DFT results

crystal	symmetry	system	theory	remark	result	expt.
Mg₂HgZn₃Se₆	P3m1	-	GW (G0W0@r²SCAN)	-	calculated energy band gap 1.49 eV	-
CuSeO₃	P2₁/m	-	HSE06 hybrid DFT	-	highest spin magnetic moment among all atomic sites 0.750 μB	CuSeO3 (P21/c): ordered moment 0.73 μB (for Cu, the larger of two copper sites' moments, at 1.5 K, by neutron diffraction, on a powder and a single crystal)
Zn₄SnSSe₄	R3m	-	DFT (PBEsol)	-	formation energy -0.44 eV atom⁻¹	-
TiAl3-type VPd₃	-	+2% biaxial strain in the (001) plane	vdW-DF2	-	magnetization M 0.26 μ_B/atom	-
NaHSeO₄	I4̄	-	HSE06 hybrid DFT	-	volume 12.0 Å³ per atom	NaHSeO4 (P21/c): volume 13.01 Å³/atom (diffraction)
Co₂HfGa	P4/mmm	-	WC	-	average DOS within approximately ±0.4 eV of the Fermi level 0.736 states/eV per atom	-
Rb₂InAsI₆	R3	at 1 GPa	mBEEF	-	volume 41.5 Å³ per atom	-
AgCuAl₄	R3̄m	-	HSE06 hybrid DFT	-	average DOS within approximately ±0.2 eV of the Fermi level 0.247 states/eV per atom	-
Mg3Cu3S4Te2	P3m1	-	MS-PBEl	-	average DOS within approximately ±0.4 eV of the Fermi level 0.585 states/eV per atom	-
ScAgS₂	P3̄m1	-	DFT (PBEsol)	-	Debye temperature from elastic constants 283.5 K	-
Hf₂RhPt₃	P4mm	on the lattice of Hf2RhAu3	DFT-LDA	-	average DOS within approximately ±0.2 eV of the Fermi level 1.013 states/eV per atom	-
TaAu	Cmme	at 20 GPa	WC	without LO-TO splitting	highest-frequency Γ mode without LO–TO splitting 221 1/cm	-
WHf₃Se₈	P6̄m2	-	rSCAN	doubtful: it includes the strain energy of another functional's geometry	formation energy -1.12 eV atom⁻¹	-
YRuGa	P-62m	-	PET-OMat-S (machine-learned potential)	without LO-TO splitting	highest-frequency Γ mode without LO–TO splitting 250 1/cm	-
Al5As2Sb3	R-3m	-3% biaxial strain in the (11-20) plane	LAK	-	average DOS within approximately ±0.2 eV of the Fermi level 0.390 states/eV per atom; ⟨σ∥⟩ (tension positive) -3.798 GPa	-
ordered In₀.₅Ga₀.₅Sb	P4̄m2	-	r2SCAN meta-GGA	-	volume 32.0 Å³ per atom	-